Computed values

## PdSr₂O₃ [Immm], (0 1 0) face, 7.9 Å thick film
PBEsol results
remark: doubtful: the gap is so narrow that the bands may be crossed or inverted
theoretical lowest direct band-gap energy E_dir: 0.050 eV

## wurtzite AlAs [P6₃mc], (112̄0) face, 8.1 Å thick film
HSE06 results
electron affinity: 3.55 eV
observed: AlAs (F-43m): electron affinity = 3.5 eV (approximate value)

## Al₂ScInO₆ [R3]
PBEsol results
remark: doubtful
hole conductivity effective mass (directional harmonic mean): 4.891 m_0

## AlN, two-dimensional crystal
SCAN results
E_vac − E_VBM: 5.57 eV

## PtTiSi₂ [Pmn2₁], (1 0 0) face, 7.1 Å thick film
PBEsol results
surface energy γ: 1.91 J m-2

## HgMn₂S₃ [Imm2], (1 0 0) face, 8.1 Å thick film
PBE results
remark: doubtful: the gap is so narrow that the bands may be crossed or inverted
theoretical bandgap: 0.08 eV

## ordered In₀.₅Al₀.₅As₀.₂₅Sb₀.₇₅ [Pmm2], neutral As antisite on the Al site (next to 2 As and 2 Sb), pure-element reservoirs, 32-atom supercell
MACE-MPA-0 (machine-learned potential) results
formation enthalpy: 1.24 eV

## Si₂CGe [Cm]
PBE results
theoretical bandgap: 0.00 eV

## ordered Al₀.₅In₀.₅N [P4̄m2]
revPBE results
isotropic shear modulus μ (Hill approximation): 71.69 GPa
Young's modulus (Voigt–Reuss–Hill average): 184.0 GPa
Poisson's ratio νH in the Hill approximation: 0.283
polycrystalline longitudinal sound velocity: 6.705 km/s
isotropic aggregate VS: 3.688 km/s
Debye temperature (elastic): 515.6 K

## Cu2Sb-type AlMnGe [P4/nmm], (1 0 0) face, 9.6 Å thick film
rVV10 results
electron work function: 4.65 eV

## BiSbTe₃ [R3m], two-dimensional crystal, N = 3 layers
MACE-MPA-0+D3(BJ) (machine-learned potential) results
cleaving energy: 0.50 J m-2

## rhombohedral GeSe [R3m], neutral O at an interstitial site, supercell of 32 atoms
LDA results
theoretical largest eigenvalue gap in the neighborhood of the Fermi level: 0.464 eV
theoretical ε(lowest unoccupied) − ε(highest occupied): 0.464 eV
observed: undoped GeSe (Pnma): band gap = 1.2 eV (optical)

## YSi2 [P6/mmm]
PBEsol results
unit cell dimension a: 4.075 Å
unit-cell parameter c: 3.885 Å
density: 4.312 g cm⁻³
mean NN distance: 2.585 Å
min. internuclear distance: 2.353 Å
observed: a = 3.85, c = 4.14 Å (diffraction), density = 4.265 g/cm³ (hexagonal, X-ray)

## MoW₂S₆, two-dimensional crystal
PBEsol results
electron affinity: 3.97 eV

## Pd₃RbKTe₄ [Fdd2]
WC results
hole conductivity effective mass (directional harmonic mean): 0.737 m_0

## hexagonal TiB₂, neutral O at an interstitial site, supercell of 24 atoms
TPSS results
N(E) within ~0.4 eV of EF: 0.186 states/eV per atom

## HfZrSn2Se8, sheet
PBE results
remark: doubtful: the cell and its end members may not have kept one structure
E_mix (reference: Hf₃ZrSe₈ and ZrSn₃Se₈ sheets of the same type): 20.20 meV atom⁻¹

## zinc blende GaAs, neutral As antisite on the Ga site, 32-atom supercell, As-rich conditions
SevenNet-l3i5 (machine-learned potential) results
formation enthalpy: 0.41 eV

## VNbO₅ [Cc], Cl atom occupying an O lattice site (site 5 of 5), 1 in every 20 substituted
PBE+U results
net spin magnetization integrated over the cell: 1 Bohr magnetons
largest atomic spin magnetic moment: 0.946 Bohr magnetons

## HfSTe [P3m1], sheet, 3 layers
PBE+D3(BJ) results
N(E) within ~0.2 eV of EF: 0.227 states/eV per atom

## Sc2TiSiO7 [Cm], (010) surface, 12.9 Å film
LDA results
electron affinity: 2.72 eV

## Ta₂O₅ [Cmmm]
PBEsol results
V/N: 13.8 Å³ per atom
observed: Ta2O5 (Pmmm): volume = 12.73 Å³/atom (diffraction)

## L10 CuNi, (1 0 1) face, 6.0 Å thick film
LDA results
remark: doubtful
N(E) within ~0.2 eV of EF: 1.274 states/eV per atom

## hexagonal La₂O₃, (0001) face, 12.1 Å thick film
MACE-MPA-0 (machine-learned potential) results
surface energy γ: 0.66 J m-2

## CrOBr, sheet
PBE+U results
electron affinity: 4.72 eV

## 4H-SiC [P63mc], Al substituting for Si (site 2 of 2), 1 in 16
PBE results
energy of substitution: 1.62 eV

## Sn₃Ge₄SeTe₆ [Cm], Al atom occupying a Ge lattice site (site 1 of 4), 1 in every 12 substituted
r²SCAN results
theoretical ε(lowest unoccupied) − ε(highest occupied): 0.000 eV

## Sr2TiNbO6 [Fm-3m]
SevenNet-0 (machine-learned potential) results
Debye temperature (elastic): 541.2 K

## wurtzite ZnS [P6₃mc], (112̄0) face, 3.8 Å thick film
PBE results
surface energy γ: 0.29 J m-2

## SnHf₃Se₂S₆, neutral Se-site vacancy in a sheet, supercell of 36 atoms
RPBE results
electron affinity: 5.25 eV

## scrutinyite-type SnO₂, (0 1 0) face, 5.8 Å thick film
PBE results
theoretical lowest direct band-gap energy E_dir: 1.196 eV
observed: SnO2 (Pbcn): band gap = 3.74 eV (film, optical transmission)

## Ge2ScSbTe5 [Cm], (010) surface, 5.9 Å film
PBEsol results
surface energy γ: 0.17 J m-2